Calculated properties

GGA-PBE run on Al4CuRu (P4/mmm), neutral point defect C_{i}, supercell of 24 atoms finished: electronic density of states near the Fermi level (within about 0.4 eV) = 0.337 states/eV per atom
r²SCAN run on WGeSi (I4mm), neutral W vacancy, under -1% of biaxial strain in the (001) plane, 27-atom cell finished: electronic density of states near the Fermi level (within about 0.4 eV) = 0.183 states/eV per atom
r²SCAN run on NbVCN (P3m1), with -1.5% equibiaxial strain applied parallel to (0001) finished: electronic density of states near the Fermi level (within about 0.4 eV) = 0.454 states/eV per atom
LDA run on NiPd2IrGe2 (P-4m2), neutral point defect Ge_{Ir}, supercell of 24 atoms (remark: doubtful: the average over energy may be far from the value at the Fermi level itself, and can even change the other way) finished: electronic density of states near the Fermi level (within about 0.4 eV) = 0.345 states/eV per atom
WC run on MnLaSi (P4/nmm) finished: electronic density of states near the Fermi level (within about 0.4 eV) = 0.827 states/eV per atom, spin polarization near the Fermi level = -47.06 %, largest local spin magnetic moment μ_spin = 1.932 μB [observed: ordered moment = 3.27 μB (powder, for Mn, 1.4 K, neutron diffraction)]
GGA-PBEsol run on PdSn3Cd4Li8 (Pm-3m) finished: electronic density of states near the Fermi level (within about 0.4 eV) = 0.300 states/eV per atom, enthalpy of mixing ΔH_mix from the Fm-3m end members Li2CdPd and Li2CdSn = 13.93 meV/atom
GGA-PBEsol run on ZrTi2CN2 (I4mm), neutral point defect v_{Ti} (next to 4 C and 2 N), supercell of 30 atoms finished: electronic density of states near the Fermi level (within about 0.4 eV) = 0.279 states/eV per atom
LDA run on MoZrS4 (P-6m2), neutral point defect S_{Mo}, supercell of 24 atoms (remark: doubtful: the average over energy may be far from the value at the Fermi level itself, and can even change the other way) finished: electronic density of states near the Fermi level (within about 0.4 eV) = 0.344 states/eV per atom
GGA-PBE run on ordered Si0.5Ge0.2Sn0.3 (Cm), point defect Sb_{Si} (site 5 of 5), x_Sb = 20% finished: electronic density of states near the Fermi level (within about 0.4 eV) = 0.302 states/eV per atom
GGA-PBE run on W2TaTi (Pmmm) finished: electronic density of states near the Fermi level (within about 0.4 eV) = 1.042 states/eV per atom
AM05 run on half-Heusler SnCuMg, point defect Al_{Mg}, site fraction 1/8 finished: electronic density of states near the Fermi level (within about 0.4 eV) = 0.314 states/eV per atom
optB88-vdW run on TiSn2NbS8 (P3m1), As substituting for S (site 2 of 8), 4.17% As finished: electronic density of states near the Fermi level (within about 0.4 eV) = 0.283 states/eV per atom
rSCAN run on NiCoTiSi6 (P3m1) finished: electronic density of states near the Fermi level (within about 0.4 eV) = 0.248 states/eV per atom
GGA-PBE run on Ag (Fm-3m), point defect Cu_{Ag}, site fraction 1/27 (remark: doubtful) finished: electronic density of states near the Fermi level (within about 0.4 eV) = 0.269 states/eV per atom
GGA-PBE run on TiZrSn2S8 (P2/m) finished: electronic density of states near the Fermi level (within about 0.4 eV) = 0.167 states/eV per atom
GGA-PBE run on TiVNb2N4 (P-3m1), neutral point defect Va_{V}, supercell of 32 atoms finished: electronic density of states near the Fermi level (within about 0.4 eV) = 0.498 states/eV per atom, spin polarization near the Fermi level = 11.82 %, total magnetic moment per cell = 3.308 μB, largest local spin magnetic moment μ_spin = 0.836 μB
r²SCAN+rVV10 run on TaWS3Se (P3m1), As substituting for Se, 1 in 4 finished: electronic density of states near the Fermi level (within about 0.4 eV) = 0.502 states/eV per atom
r²SCAN+rVV10 run on NiCr3Sb4 (P-3m1) finished: electronic density of states near the Fermi level (within about 0.4 eV) = 0.424 states/eV per atom, spin polarization near the Fermi level = 24.52 %, largest local spin magnetic moment μ_spin = 3.398 μB
LAK run on Heusler FeCo2Si (remark: doubtful) finished: electronic density of states near the Fermi level (within about 0.4 eV) = 0.158 states/eV per atom, spin polarization near the Fermi level = 78.77 %
revPBE run on PtAg (P-6m2) (remark: doubtful) finished: electronic density of states near the Fermi level (within about 0.4 eV) = 0.478 states/eV per atom
GGA-PBEsol run on LaCo2Ge2 (I4/mmm) finished: electronic density of states near the Fermi level (within about 0.4 eV) = 0.875 states/eV per atom
GGA-PBE run on Al3MgB8 (P6/mmm) (remark: doubtful) finished: electronic density of states near the Fermi level (within about 0.4 eV) = 0.109 states/eV per atom
LDA run on Fe4CrB2Si (I4/mcm) finished: electronic density of states near the Fermi level (within about 0.4 eV) = 1.154 states/eV per atom, spin polarization near the Fermi level = -8.18 %, largest local spin magnetic moment μ_spin = 0.767 μB
optB86b-vdW run on Ag3Li3Ga2 (P-6m2), neutral Ga vacancy (site 2 of 2), 24-atom cell finished: electronic density of states near the Fermi level (within about 0.4 eV) = 0.336 states/eV per atom
r²SCAN run on NbWSe4 (P-6m2), neutral Nb vacancy, 24-atom cell finished: electronic density of states near the Fermi level (within about 0.4 eV) = 0.273 states/eV per atom
SCAN run on GeCSi6 (Cm) finished: electronic density of states near the Fermi level (within about 0.4 eV) = 0.046 states/eV per atom
LDA run on Si8C7Ge (Pm) finished: electronic density of states near the Fermi level (within about 0.4 eV) = 0.077 states/eV per atom
GGA-PBE run on ZnSiAs2 (R3m), point defect Ag_{Zn}, site fraction 1/7 finished: electronic density of states near the Fermi level (within about 0.4 eV) = 0.230 states/eV per atom
vdW-DF2 run on HfTi2CN2 (P3m1), point defect W_{Hf}, site fraction 1/4 finished: electronic density of states near the Fermi level (within about 0.4 eV) = 0.390 states/eV per atom
GGA-PBE run on AlZnSc2 (Fm-3m), neutral point defect v_{Zn}, supercell of 32 atoms finished: electronic density of states near the Fermi level (within about 0.4 eV) = 0.692 states/eV per atom
optB86b-vdW run on Sn2CuAg5 (Pm), point defect Pb_{Sn} (site 1 of 2), x_Pb = 25% finished: electronic density of states near the Fermi level (within about 0.4 eV) = 0.265 states/eV per atom
GGA-PBEsol run on Sn3Ge2Si (P3m1) finished: electronic density of states near the Fermi level (within about 0.4 eV) = 0.130 states/eV per atom